SCAN gives TiN [Fm-3m] (on the lattice of InN) an electronic DOS in a window of about ±0.2 eV centered on the Fermi energy of 0.634 states/eV per atom and a mean magnitude of the group velocity on the Fermi surface of 5.149 10⁵ m/s. WC gives LaMn2Ge2 [I4/mmm, tetragonal] a calculated energy band gap of 0.00 eV. HSE06 predicts that KLaZr2O6 [I-42m, tetragonal] has a calculated energy band gap of 5.45 eV. HSE06@PBE predicts that ordered Cd0.5Zn0.5S [P63mc, hexagonal] has a calculated smallest direct gap of 2.258 eV. In the lab, ZnF2 (P42/mnm) shows a band gap of 7.0 eV. PBE0@PBE predicts that rutile ZnF2 [P42/mnm, tetragonal] has a calculated energy band gap of 6.81 eV. PBE predicts that HfNF [F-43m, cubic] has a B0 of 243 GPa. r²SCAN predicts that KCaCO3F [P-6m2, hexagonal] (on the lattice of KSrCO3F) (remark: without LO-TO splitting) has a top zone-centre optical mode of 1440 cm-1. PET-MAD-S 1.6+D3(BJ) (machine-learned potential) predicts that an atomically thin sheet of CuInSe2 has a ΔHf of -0.26 eV atom⁻¹. PBE predicts that TaWN2 [Imm2, orthorhombic] (+1.5% biaxial strain in the (001) plane) has a cell volume per atom of 10.9 Å3/atom. When Ge0.875Sn0.125 (alloy, Fd-3m) is measured, the band gap is 0.46 eV (film, 295 K, photoluminescence peak). LDA (VWN) gives ordered Ge0.875Sn0.125 [P3m1, trigonal] a calculated energy band gap of 0.00 eV. Stillinger-Weber (force field) gives ordered Hg0.2Zn0.8Te [I-4, tetragonal] a polycrystalline shear modulus in the Voigt-Reuss-Hill approximation of 18.93 GPa, a Young's modulus E in the Hill approximation of 50.48 GPa, a c11 of 73.25 GPa, a c12 of 38.00 GPa, a c13 of 40.47 GPa and a c33 of 70.89 GPa. PET-MAD-S 1.6 (machine-learned potential) predicts that ordered Cd0.25Zn0.75S0.75Se0.25 [Cm, monoclinic] has a B0 of 67 GPa. MS2 gives PbSi3C2Ge2 [Cmm2, orthorhombic] an electronic DOS in a window of about ±0.2 eV centered on the Fermi energy of 0.245 states/eV per atom. PBEsol predicts that ordered In1.5Al0.5O3 [R3, rhombohedral] (+1.5% uniaxial strain along [1-100]) has a ΔE vs. the undeformed cell of 1.686 meV per atom and a tension-positive uniaxial stress of 3.252 GPa. In experiments on WSSe (alloy, P63/mmc), the optical gap is 1.77 eV (1 layer, micro-photoluminescence peak). rVV10 gives WSSe [P-6m2, hexagonal] a calculated smallest direct gap of 0.412 eV. PBEsol predicts that LuAlTa2O8 [P2, monoclinic] has a calculated density of 8.563 g/cm³, a mean distance to the closest neighbouring atom of 1.935 Å, a unit-cell parameter a of 4.732 Å, a b of 5.621 Å, a unit-cell edge length c of 5.045 Å and a ∠(a, c) of the conventional cell of 90.82 °.